Computed values

At the GGA-PBEsol level, YNb₆Sn₆ [P6/mmm] shows a volume per atom of 21 Å^3/atom. In experiments on YNb6Sn6 (P6/mmm), the volume is 20.92 Å³/atom (293 K, diffraction).